Computed values

formula & symmetry & case & method & result & observed \\
\hline
Cs2HgSe2 & C2/m & -1.2% biaxial strain in the (001) plane & HSE06 & computed lowest direct bandgap 2.667 eV & unstrained Cs2HgSe2 (Pbam): band gap = 2.9 eV (powder, diffuse reflectance) \\
Ge1 Hg2 Te4 & I-4 & -3% biaxial strain in the (100) plane, other dimensions held & HSE06 & computed lowest direct bandgap 0.778 eV; E_strain 12.17 meV per atom; half-trace of the in-plane stress tensor (compression negative) -2.079 GPa & unstrained Ge1 Hg2 Te4 (I-4): band gap = 0.4 eV (polycrystal, Goldsmid-Sharp estimate from the measured Seebeck maximum) \\